Calculated properties

* Ta4ZrTe10 (R3m): PET-OMAD-S (machine-learned potential) (remark: doubtful: it includes the strain energy of another functional's geometry) heat of formation -0.43 eV/atom
* TaRbCl6 (R-3m): r²SCAN harmonic mean of the directional hole effective masses 1.740 m_e
* Nb2Se (P4/nmm), (001) biaxial strain, ε_∥ = +2%, ε_⊥ = 0: r²SCAN+D3(BJ) nearest-neighbor distance averaged over all atoms 2.722 Å, minimum distance from Nb to its nearest neighbors 2.688 Å, longest Nb bond length in the first coordination shell 3.450 Å
* Al2Mg4Y3 (C2/m), in the unit cell of Y3In4Al2: r²SCAN+SOC DOS within ~0.2 eV of E_F 0.698 states/eV per atom
* Al3Ni2Pt (P4/mmm): r²SCAN 589 nm reflectivity 38.30 %, index of refraction at 589 nm 2.428, imaginary part of the refractive index at 589 nm 1.997, index of refraction at 193 nm 1.996, imaginary part of the refractive index at 193 nm 2.096
* HfGeN2O (Cc), -1.5% biaxial strain in the (001) plane: GGA-PBEsol electron effective mass 0.61 m_e
* MoWC (Pca2_1): GGA-PBEsol DOS within ~0.4 eV of E_F 0.519 states/eV per atom
* Mn4ZnGaN2 (P-6m2): OFR2 computed bandgap 0.00 eV
* α-krypton difluoride, at p = 1 GPa: rev-vdW-DF2 (remark: doubtful) harmonic mean of the directional hole effective masses 2.815 m_e
* MnIr3Al2 (P-3m1), spins up-down-up-down: DFT-LDA largest local spin magnetic moment μ_spin 3.370 μB, E − E(FM start) 50.81 meV per Mn atom
* HfSi3C4 (Amm2), Imm2 ordered phase, 42% dissimilar pairs: M06-HF median optical excitation energy 11.71 eV
* Co2BaGe (P6_3/mmc): DFT-LDA (remark: doubtful) MAE per atom (> 0 for easy axis) -0.063 meV/atom, magnetocrystalline anisotropy energy per unit volume (positive values favor an easy axis) -0.519 MJ/m³, orbital contribution to the magnetic moment of the most magnetic element 0.023 μB
* La2RbTlO4 (P-6m2): optB88-vdW (remark: without LO-TO splitting) highest optical phonon frequency at Γ 425 cm^-1
* C12H12S4 (P2_1/c), at p = 2 GPa: DFT-LDA volume per atom 8.5 Å^3/atom; vs observed: C12H12S4 (P21/c) at ambient pressure: volume = 10.66 Å³/atom (296 K, diffraction)
* Ga2CaSe2Te2 (Cccm), +2.4% (001) biaxial strain: r²SCAN electron effective mass 0.36 m_e
* VBr3 (C2/m), spins ferromagnetic: sX-LDA magnetization M 0.50 μB/atom
* zirconium pentatelluride (ZrTe5) (Cmcm), -3% (001) biaxial strain: MACE-MPA-0+D3(BJ) (machine-learned potential) volume per atom 31.1 Å^3/atom
* Pd2Co5Fe3 (P3m1): GGA-PBEsol heat of formation 0.12 eV/atom
* Ge3Si2C3 (P-6m2): rev-vdW-DF2 heat of formation 1.18 eV/atom
* tetragonal triuranium silicide, +0.8% (100) biaxial strain: r²SCAN volume per atom 19.1 Å^3/atom; vs observed: unstrained U3Si (I4/mcm): volume = 19.77 Å³/atom (diffraction)
* Li4FeN2 (Immm): HSE (remark: doubtful: the run may have ended in a false, metastable or unconverged electronic or spin state) DOS within ~0.2 eV of E_F 0.143 states/eV per atom, spin polarisation in the vicinity of the Fermi level 38.33 %, largest local spin magnetic moment μ_spin 2.812 μB
* rock-salt zinc oxide, -1.5% uniaxial deformation along [001]: HSE density 6.944 g cm⁻³, nearest-neighbor distance averaged over all atoms 2.105 Å, minimum distance from O to its nearest neighbors 2.105 Å, longest O bond length in the first coordination shell 2.150 Å, ⟨ε_⊥⟩ 0.595 %; vs observed: unstrained ZnO (rock salt, Fm-3m): density = 6.91 g/cm³
* Zn2CaCs2S4 (C2/m), -1% uniaxial deformation along [010]: DFT-LDA computed smallest valence-to-conduction band gap at the same k-point 2.206 eV
* IrZrSi (Pnma): rSCAN (remark: doubtful: it includes the strain energy of another functional's geometry) heat of formation -1.21 eV/atom
* SnAg2SbSe4 (P2/m): v2-sregTM DOS within ~0.2 eV of E_F 0.218 states/eV per atom
* RbCrVCl6 (P-31c), +1.5% biaxial strain in the (0001) plane: r²SCAN volume per atom 28.5 Å^3/atom
* RuW (Pm-3m), in the unit cell of TiRu: DFT-LDA DOS within ~0.2 eV of E_F 1.903 states/eV per atom, average Fermi velocity 3.541 10⁵ m/s, elastic constant C11 39.20 GPa, elastic constant C12 593.1 GPa, elastic constant C44 121.7 GPa, largest local spin magnetic moment μ_spin 0.000 μB
* Cu4AgNi2 (Imm2): EAM (force field) polycrystalline shear modulus in the Voigt-Reuss-Hill approximation 41.05 GPa, Hill Young's modulus E_H 110.8 GPa, ν_VRH 0.350, longitudinal sound speed in the polycrystalline material 4.446 km s⁻¹, polycrystalline shear wave velocity 2.136 km s⁻¹, Debye temperature from elastic constants 306.9 K
* Ni6Mn (C2/m): HISS magnetization M 1.31 μB/atom
* Zn3Hg2S2Te3 (R3m), -3% uniaxial deformation along [1-100]: GGA-PBEsol volume per atom 26.6 Å^3/atom
* Mo2Ag3Co3 (Amm2): PET-OMat-S (machine-learned potential) (remark: without LO-TO splitting) highest optical phonon frequency at Γ 251 cm^-1
* Al6NiCo (P-6m2): MACE-MPA-0 (machine-learned potential) bulk modulus B 128 GPa